r2SCAN predicts that the Zr-Fe-Ga compound ZrFe2Ga (Fm-3m) has a net spin moment of 1.18 μB/atom.
HSE06 gives Hf3VC2Si2 (P3m1) a net spin moment of 0.13 μB/atom.
r²SCAN+D3(BJ) predicts that HfVSe3Te (P3m1) (on the lattice of HfSnSe3Te) has a net spin moment of 0.19 μB/atom.
HSE06 gives HfCo2Cu (P4/mmm) a net spin moment of 0.23 μB/atom.
HISS predicts that D022 VPd3 (I4/mmm) (+2% biaxial strain in the (001) plane) (remark: doubtful: the cell isn't fully relaxed) has a net spin moment of 0.68 μB/atom.
HSE12s gives MoRuIrO6 (molybdenum ruthenium iridium oxide) (P3m1) (+1% biaxial strain in the (0001) plane, other dimensions held) a net spin moment of 0.16 μB/atom.
WC gives Fe3Al2Ge (P-3m1) a net spin moment of 0.17 μB/atom.
HSE06 gives CoBi2O6 (cobalt bismuth oxide) (P-31m) a net spin moment of 0.33 μB/atom.
M08-HX predicts that Cs2KMoBrF5 (I4mm) (+3% biaxial strain in the (001) plane) has a net spin moment of 0.30 μB/atom.
r²SCAN+SOC gives B2 FeV (-1% biaxial strain in the (001) plane) (remark: doubtful) a net spin moment of 0.39 μB/atom. Measurements on unstrained FeV (Pm-3m) find a net moment of 0.41 μB/atom (roughly).
HISS predicts that Co3N (cobalt nitride) (P6322) (-0.75% biaxial strain in the (11-20) plane) (remark: doubtful: the cell isn't fully relaxed) has a net spin moment of 1.72 μB/atom.
PBEsol gives the Fe-Sn compound FeSn2 (I4/mcm) (remark: not the ground state) a net spin moment of 0.46 μB/atom.